Al$_{4}$GaInN$_{6}$ (space group #8), -2.25% uniaxial strain along [010]
functional: PBEsol
largest N–ligand distance in the first coordination shell: 2.107 Å
average lateral strain: 0.565 %

Al$_{3}$TiC$_{3}$ (space group #194)
functional: PBE
remark: doubtful: the average over energy may be far from the value at the Fermi level itself, and can even change the other way
D(E) averaged from about 0.4 eV below to about 0.4 eV above E$_{F}$: 0.222 states/eV per atom

In$_{3}$AlGa$_{4}$As$_{8}$ (space group #160)
functional: MACE-MPA-0 (machine-learned potential)
remark: without LO-TO splitting
ω$_{max}$(Γ): 326 cm⁻¹

WNi (space group #166)
functional: PBE
volume: 13.9 A^3/atom

rock-salt TaC (space group Fm-3m), +3% uniaxial strain along [001]
functional: PBEsol
lowest zone-center optical phonon frequency (negative if imaginary): 459.7 cm⁻¹

BaSrZn2O2S2 (space group Amm2), -0.75% biaxial strain in the (001) plane
functional: PET-OMat-S+D3(BJ) (machine-learned potential)
total energy per atom referenced to zero strain: 0.892 meV atom⁻¹
mean in-plane normal stress in the tension-positive convention: -1.019 GPa

MnFePt6 (space group P4/mmm)
functional: SevenNet-l3i5 (machine-learned potential)
c$_{44}$: 104.7 GPa
Poisson's ratio (Voigt–Reuss–Hill average): 0.327
polycrystalline P-wave velocity: 4.304 km s⁻¹
v$_{t}$ (polycrystal): 2.181 km s⁻¹
elastic-constant Debye temperature T$_{D}$: 296.3 K

AlGaO$_{3}$ (space group #148), -1% uniaxial strain along [11-20]
functional: PBE
average lateral strain: 0.280 %

Mo$_{3}$Fe$_{5}$ (space group #229)
functional: SevenNet-l3i5 (machine-learned potential)
remark: without LO-TO splitting
ω$_{max}$(Γ): 285 cm⁻¹

LiNiGaF6 (space group P-31c)
functional: PBE+U
unit cell dimension a: 5.009 Å
lattice parameter c: 8.938 Å

Ti3MoSi3Ge (space group Pm)
functional: PET-MAD-S 1.6 (machine-learned potential)
compression modulus: 137 GPa

D022 Pd$_{3}$V (space group #139), -2.4% biaxial strain in the (001) plane
functional: PET-OMat-S (machine-learned potential)
volume: 14.3 A^3/atom
experiment: unstrained Pd3V (I4/mmm): volume = 14.34 Å³/atom (diffraction)

SrBaAs$_{4}$O$_{12}$ (space group #10)
functional: r²SCAN
theoretical minimum direct band gap: 4.089 eV

cubic perovskite AlYO$_{3}$
functional: PBE
theoretical minimum direct band gap: 3.445 eV

Pt$_{2}$Fe (space group #139)
functional: EAM (force field)
volume: 13.5 A^3/atom

Pb$_{2}$ZrBa$_{3}$O$_{9}$ (space group #164), on the lattice of Ba3ZrSn2O9
functional: PBEsol
remark: doubtful
hole conductivity effective mass (directional harmonic mean): 0.733 m₀